Simulation summary

At the SCAN level, In4B2N4AsP [No. 8] (keeping the Ga4B2N4AsP lattice) shows a calculated bandgap energy of 0.4 eV.

At the HSE06 level, NaLiNb2S4 [No. 164] shows a calculated bandgap energy of 1.1 eV.

At the HSE06 level, TaNiCu [No. 187] shows a calculated bandgap energy of 0.0 eV.

At the GW (G₀W₀@HSE06) level, barium selenate [No. 141] shows a calculated bandgap energy of 7.5 eV.

According to r2SCAN, BeAg2SnTe4 [I-42m] has a calculated bandgap energy of 0.0 eV.

At the HISS level, Fr2BaSrF6 [No. 225] (-1% equibiaxial strain in (111)) shows a calculated bandgap energy of 8.4 eV.

According to M06-SX, BaAgSeF [P4/nmm] (+3% uniaxial strain along [100], other dimensions held) has a calculated bandgap energy of 2.2 eV.

According to PBEsol, LiAuO2 [No. 63] has a calculated bandgap energy of 0.9 eV.

At the HSE06 level, lutetium disilicate [No. 12] shows a calculated bandgap energy of 6.5 eV. Measurements on it find an optical gap of 7.15 eV (10 K, exciton peak in synchrotron VUV luminescence excitation).

At the HSE06 level, YSn [Cmcm] shows a calculated bandgap energy of 0.0 eV.

At the PBEsol+SOC level, diindium trioxide [No. 12] shows a calculated bandgap energy of 0.6 eV. Measurements on In2O3 (bixbyite) find a band gap of 2.7 eV (approximate, at zone centre, ARPES).

According to OFR2, InGa4AsBi4 [No. 160] has a calculated bandgap energy of 0.0 eV.

At the PBEsol level, SrCaPI [No. 160] (keeping the SrCaAsI lattice) shows a calculated bandgap energy of 1.6 eV.

At the HSE06 level, Be2CdZn2S5 [No. 160] (+2% equibiaxial strain in (11-20)) shows a calculated bandgap energy of 3.0 eV.

At the r2SCAN level, double perovskite Ba2ErSbO6 shows a calculated bandgap energy of 0.0 eV.

At the r2SCAN level, Ti3RhAl3Sn2 [No. 189] shows a calculated bandgap energy of 0.0 eV.

At the HSE06 level, In2LuAlS6 [No. 146] shows a calculated bandgap energy of 2.5 eV.

According to HSE06, silver aluminum ditelluride [No. 31] (-1.6% equibiaxial strain in (100)) has a calculated bandgap energy of 0.7 eV. In experiments on unstrained AgAlTe2 (chalcopyrite, I-42d), the band gap is 2.27 eV (direct).

According to r2SCAN, Ta2Ga [No. 139] has a calculated bandgap energy of 0.0 eV.

At the r2SCAN level, Pt6Te3Se [No. 146] shows a calculated bandgap energy of 0.0 eV.

According to HSE06, ZrFe5 [F-43m] (at 5 GPa) has a calculated bandgap energy of 0.0 eV.

At the r2SCANh level, Li2MgHgN2 [R3m] shows a calculated bandgap energy of 0.4 eV.

At the CAM-B3LYP level, KGaSnS4 [No. 82] (+1.5% biaxial strain in (001), no Poisson relaxation) shows a calculated bandgap energy of 6.1 eV. As measured, unstrained KGaSnS4 (cubic, Pa-3) has a band gap of 2.1 eV.

At the HSE12s level, SrPdAuAg [No. 119] shows a calculated bandgap energy of 0.0 eV.

At the vdW-DF-cx level, ScInN2 [R-3m] (+1.5% biaxial strain in the (0001) plane) shows a calculated bandgap energy of 1.1 eV.

At the PBEsol level, zinc(II) sulfate [No. 82] shows a calculated bandgap energy of 4.6 eV.

At the r2SCAN level, Mg3CdSSeTe2 [No. 8] shows a calculated bandgap energy of 2.0 eV.

According to HSE06, BaCaPt2O6 [No. 38] has a calculated bandgap energy of 2.6 eV.

According to B3PW91, MgZn3O4 [No. 38] has a calculated bandgap energy of 3.3 eV. Measurements on MgZn3O4 (alloy, P63mc) find a band gap of 3.83 eV (film, optical absorption).

At the HISS level, Ti2Zr2N3 [C2/m] (on the lattice of Ti2V2N3) shows a calculated bandgap energy of 0.0 eV.

At the DD-RSH-CAM+SOC level, Rb2CdF2Cl2 [No. 139] (pressure: 1.5 GPa) shows a calculated bandgap energy of 8.1 eV.

At the DD-r2SCANH level, SrBrCl [No. 129] (superlattice with 1/1 periodicity) shows a calculated bandgap energy of 6.8 eV.